DFT results

- PdNbSi2 (P2_1/m), pressure: 6 GPa: GGA-PBE electronic density of states near the Fermi level (within about 0.2 eV) 0.391 states/eV per atom
- Ti2YLaO6 (P4/mmm): GGA-PBE electronic density of states near the Fermi level (within about 0.2 eV) 0.423 states/eV per atom
- InAlNSb (R3m): GGA-PBEsol electronic density of states near the Fermi level (within about 0.2 eV) 0.252 states/eV per atom, average v_F 4.604 10⁵ m/s, direction-averaged ω_p 3.139 eV, unscreened plasma energy in the basal plane 3.503 eV, c-axis unscreened plasma energy 2.239 eV, ρ_0λ averaged over transport directions 32.59 10⁻¹⁶ Ω m²
- AlMo6Ti (Pm-3), under uniaxial strain of +1.5% in the [111] direction: RPBE electronic density of states near the Fermi level (within about 0.2 eV) 0.748 states/eV per atom, E(ε) − E(0) 2.101 meV/atom, uniaxial stress (tension positive) 2.712 GPa
- rock-salt tantalum carbide: revPBE electronic density of states near the Fermi level (within about 0.2 eV) 0.326 states/eV per atom, average v_F 9.377 10⁵ m/s
- L11 CoPt (R-3m): GGA-PBEsol electronic density of states near the Fermi level (within about 0.2 eV) 1.030 states/eV per atom, average v_F 4.003 10⁵ m/s, spin polarization P close to the Fermi level -64.30 %, largest atomic spin magnetic moment 1.848 μ_B, direction-averaged ω_p 6.940 eV, unscreened plasma energy in the basal plane 7.575 eV [observed: CoPt (P4/mmm): ordered moment 1.7 μB (for Co, on a powder)]
- β-manganese dioxide (P4_2/mnm), strained +4.5% in shear between [100] and [001]: GGA-PBEsol electronic density of states near the Fermi level (within about 0.2 eV) 0.250 states/eV per atom, largest atomic spin magnetic moment 2.422 μ_B, E(ε) − E(0) 8.787 meV/atom, shearing stress 6.896 GPa [observed: unstrained MnO2 (rutile, P42/mnm): ordered moment 2.34 μB (for Mn, neutron scattering)]
- hcp silver: SCC-DFTB (tight binding) electronic density of states near the Fermi level (within about 0.2 eV) 0.351 states/eV per atom, average v_F 11.26 10⁵ m/s, energy relative to fcc -0.21 meV/atom
- Pb2Si3CGe4 (R3m), on the lattice of Sn2Si3CGe4: GGA-PBEsol (remark: doubtful) electronic density of states near the Fermi level (within about 0.2 eV) 0.220 states/eV per atom
- CuMgO2 (Pmc2_1): GGA-PBEsol electronic density of states near the Fermi level (within about 0.2 eV) 0.636 states/eV per atom, spin polarization P close to the Fermi level -90.58 %, largest atomic spin magnetic moment 0.605 μ_B
- Ni2AuSn (Cmcm), +2.4% biaxial strain in the (001) plane, other dimensions held: GGA-PBEsol electronic density of states near the Fermi level (within about 0.2 eV) 0.575 states/eV per atom, mean in-plane stress (negative in compression) 7.498 GPa
- B2 RuAl (Pm-3m): WC electronic density of states near the Fermi level (within about 0.2 eV) 0.810 states/eV per atom, average v_F 5.485 10⁵ m/s, direction-averaged ω_p 7.700 eV, ρ_0λ averaged over transport directions 5.622 10⁻¹⁶ Ω m²